First-principles data

When C5N4 [#161] (at 1 GPa) is calculated with HSE06+D3, the calculated band gap is 7.41 eV. When lead metastannate [#227] is calculated with GGA-PBEsol, the volume is 15.0 Å³/atom. Experimentally, it has a volume of 15.39 Å³/atom (diffraction).